| Formula | Symmetry | Case | Theory | Remark | Result | expt. |
|---|---|---|---|---|---|---|
| rhombohedral Ta2LiKO6 | R32, No. 155 | - | DFT-PBEsol | - | a-axis length 5.491 angstrom; c-axis lattice parameter 13.75 angstrom; calculated density 6.995 g/cm3; avg. NN distance rNN 2.072 angstrom; shortest bond length from O to its first coordination sphere 1.973 angstrom; largest O–ligand distance in the first coordination shell 1.999 angstrom | - |
| monoclinic Ge4Si5C5 | Cm, No. 8 | -3.6% [100] uniaxial strain | DFT (r2SCAN) | - | N(E) within ~0.4 eV of EF 0.088 states/eV per atom; ΔE vs. the undeformed cell 13.07 meV atom⁻¹; σ_uniaxial (tensile > 0) -8.028 GPa | - |
| rhombohedral In4NPSb2 | R3m, No. 160 | - | PET-OMat-S (machine-learned potential) | - | enthalpy of formation 0.13 eV atom⁻¹ | - |
| tetragonal SnInAg2 | P4/mmm, No. 123 | biaxial ε∥ = +1%, (001) plane | DFT-PBEsol | doubtful | ΔE vs. the undeformed cell 1.761 meV atom⁻¹ | - |
| Ba3HfZr2O9 | Cmmm | -1% biaxial strain in the (001) plane | DFT-PBE | - | a-axis length 5.915 angstrom; b-axis lattice constant 17.74 angstrom; c-axis lattice parameter 4.248 angstrom; calculated density 6.831 g/cm3; avg. NN distance rNN 2.267 angstrom; shortest bond length from O to its first coordination sphere 2.078 angstrom | - |
| tetragonal ZrHfN2 | P4/mmm, No. 123 | - | optB88-vdW | - | N(E) within ~0.2 eV of EF 0.317 states/eV per atom; mean Fermi speed 9.981 10⁵ m/s | - |
| HfZrTi2O8 | Pm | +4.5% shear strain between [001] and [010] | DFT-PBEsol | - | ΔE vs. the undeformed cell 4.419 meV atom⁻¹; shear component of the stress tensor 1.680 GPa | - |
| orthorhombic NbZrHf2Si4 | Pmm2, No. 25 | - | DFT-PBEsol | - | N(E) within ~0.2 eV of EF 0.452 states/eV per atom | - |
| rock-salt CdS | Fm-3m | +3% biaxial strain in the (001) plane | DFT (r2SCAN) | without LO-TO splitting | highest optical phonon frequency at Γ 190 cm^-1 | CdS (F-43m): highest zone-centre phonon = 246 cm⁻¹ (film, 4.1 nm, 100 K, in situ resonant Raman) |
| Rb2SiF6 | Fm-3m | on the lattice of K2SiF6 | DFT-PBEsol | - | calculated band gap 7.85 eV | - |
| rhombohedral Na3SbS3 | R3c, No. 161 | external pressure of 4 GPa | DFT-PBEsol | - | volume per atom 19.9 Å^3/atom | - |
| NiMo | P4/mmm | - | PET-OMat-S (machine-learned potential) | - | enthalpy of formation 0.01 eV atom⁻¹ | - |